Crystal & Symmetry & System & Method & Remark & Result & measured \\
\hline
GaMg3Sn4 & No. 47 & - & r2SCAN & doubtful & density of states within about 0.4 eV of the Fermi level 0.364 states/eV per atom & - \\
InAl5As4Sb2 & P3m1 & Hg substituting for Al (site 4 of 5), 1 in 20 & PBEsol & doubtful: the moment doesn't fit the electron count, so bands are partly filled on this k-mesh & net spin moment of the cell 0.551 μB; largest spin moment on one atom 0.042 μB & - \\
Sb2TiZr & No. 4 & (001) face, t_film = 11.0 Å & r2SCAN & - & density of states within about 0.2 eV of the Fermi level 0.551 states/eV per atom & - \\
AlAs6B3Ga2 & No. 8 & neutral native B interstitial, relative to the pure elements, supercell of 48 atoms & optPBE-vdW & doubtful: it includes the strain energy of another functional's geometry & formation energy 3.0 eV & - \\
Mg3RuZn8 & No. 156 & - & HSE06 & - & density of states within about 0.4 eV of the Fermi level 0.200 states/eV per atom & - \\
Ba2TiRuO6 & I4/mmm & Sr substituting for Ba, 1 in 6 & r2SCAN & - & substitution energy -0.1 eV & - \\
InTi3 & No. 221 & (111) face, t_film = 7.1 Å & r2SCAN & - & surface energy 1.8 J/m2 & - \\
AuBaMg & No. 187 & La on the Ba site, 1-in-8 replacement & PBEsol & doubtful & substitution energy 0.1 eV & - \\
MgCd3Zn2O6 & R3 & neutral Cd vacancy, 24-atom cell & r2SCAN & - & mean outward shift of the defect site's first shell of neighbours 0.060 Å; largest shift of a host atom 0.176 Å & - \\
In5P3S3 & No. 6 & Tl on the In site (next to 1 P and 3 S), 1-in-15 replacement & LDA & doubtful: it includes the strain energy of another functional's geometry & substitution energy 1.1 eV & - \\
CdHgTe2 & No. 122 & - & r2SCAN & - & lattice constant a 6.596 Å; lattice constant c 13.03 Å & - \\
Cs3F6Ir & No. 12 & (010) face, t_film = 9.6 Å & HSE06 & - & mean distance to the nearest neighbour 2.283 Å; distance between the film's outermost nuclei 9.052 Å; shortest distance between two atoms 1.999 Å & - \\
Ca3GaZn2 & No. 123 & - & r2SCAN & - & formation energy -0.3 eV/atom & - \\
Cu5Ta & No. 123 & (110) face, t_film = 3.8 Å & PET-OMat-S (machine-learned potential) & - & surface energy 1.7 J/m2 & - \\
Ag2Cu5Ni & No. 160 & Cd on the Ag site (next to 6 Ag and 6 Cu), 12.5% Cd doping & PBEsol & doubtful & spin polarisation near the Fermi level -10.72 %; net spin moment of the cell 0.741 μB; largest spin moment on one atom 0.203 μB & - \\
Hg2STe & No. 122 & (110) face, t_film = 6.6 Å & HSE06 & - & calculated band gap 1.5 eV & - \\
ScPdIn2 & C2/m & (110) surface, 9.0 Å film & HSE06 & - & density of states within about 0.2 eV of the Fermi level 0.462 states/eV per atom & - \\
PtAl4Si & P4/mmm & Ga substituting for Si, 1 in 4 & r2SCAN & - & lattice constant a 4.232 Å; lattice constant c 5.845 Å; mean distance from the doped site to its 8 nearest neighbours 2.611 Å; change in volume per atom 0.375 % & - \\
Bi2MoO6 & No. 41 & - & HSEsol & - & calculated band gap 3.0 eV & Bi2MoO6 (orthorhombic Aurivillius, Pca21): band gap = 2.56 eV (powder, UV-vis diffuse reflectance) \\
Ge7Sn & No. 12 & - & r²SCAN+rVV10 & - & density of states within about 0.4 eV of the Fermi level 0.034 states/eV per atom & - \\
Al6As5P & No. 21 & - & optB86b-vdW & - & calculated widest gap near the Fermi level 1.386 eV; calculated gap between filled and empty levels 1.386 eV & - \\
Cu2HgSiS2Te2 & Fmm2 & - & r2SCAN & - & formation energy -0.3 eV/atom & - \\
MoRh9Ta2 & No. 123 & neutral Mo-on-Ta antisite defect, supercell size: 48 atoms & PBEsol & - & density of states within about 0.4 eV of the Fermi level 0.654 states/eV per atom & - \\
Cu4TiTe4 & I-42m & neutral Li interstitial, 36-atom cell, from the pure elements & r²SCAN+D3(BJ) & - & formation energy -0.4 eV & - \\